Computed values

Calculations on a (01-12)-oriented RuSr3LiO6 surface (space group R-3c, no. 167) with r2SCAN yield an ionization potential of 3.05 eV.
Calculations on a (10-2)-oriented InMgF5 surface (space group C2/c, no. 15) with r2SCAN yield an ionization potential of 8.76 eV.
Calculations on the (10-2) surface of Y2Si2O7 (space group P21/c) with r2SCAN yield an ionization potential of 6.32 eV.
Calculations on the (0001) surface of C6N16 (space group P63/m) with r²SCAN+rVV10 yield an ionization potential of 6.49 eV.
Calculations on a (100) slab of galena (lead monosulfide) (space group Fm-3m, no. 225) with r²SCAN+rVV10 yield an ionization potential of 4.40 eV. Experiment gives PbS (Fm-3m) an ionisation energy of 5 eV (photoemission threshold).
With r²SCAN+rVV10, we obtain for a (130)-oriented CuNd2RbS4 surface (space group Cmcm, no. 63) (remark: 4f levels left out) an ionization potential of 4.29 eV.
Calculations on the (121) surface of MgIn2S4 (space group Imma) with r2SCAN yield an ionization potential of 6.24 eV.
With r²SCAN+rVV10, we obtain for a (110)-oriented CdCa2N2 surface (space group I4/mmm, no. 139) an ionization potential of 3.66 eV.
Calculations on the (110) surface of ZrIrSb (space group F-43m) with r2SCAN yield an ionization potential of 4.15 eV.
Calculations on a (100)-oriented cubic nickelous oxide surface with r²SCAN+U+rVV10 yield an ionization potential of 5.24 eV. Measurements on NiO (Fm-3m) find an ionisation energy of 5.4 eV.
Calculations on a (010)-oriented AlSmSrO4 surface (space group Cmcm, no. 63) with r2SCAN (remark: 4f levels left out) yield an ionization potential of 4.29 eV.
With r2SCAN, we obtain for a (11-1)-oriented Rb2B2Se7 surface (space group C2/c, no. 15) an ionization potential of 4.42 eV.
Calculations on a (111)-oriented red copper oxide surface (space group Pn-3m, no. 224) with r2SCAN yield an ionization potential of 4.96 eV. In the lab, it shows an ionisation energy of 5.54 eV (cuprite, simple cubic, (111) face, 300 K, photoemission with 6 eV laser light).
With r²SCAN+rVV10, we obtain for a (001)-oriented Ca2K3F7 surface (space group I4/mmm, no. 139) an ionization potential of 7.23 eV.
With r2SCAN, we obtain for a (110)-oriented Mn2CaF6 surface (space group P42/mnm, no. 136) an ionization potential of 5.40 eV.
Calculations on a (111)-oriented spinel cobalt rhodium oxide surface with r2SCAN yield an ionization potential of 4.52 eV.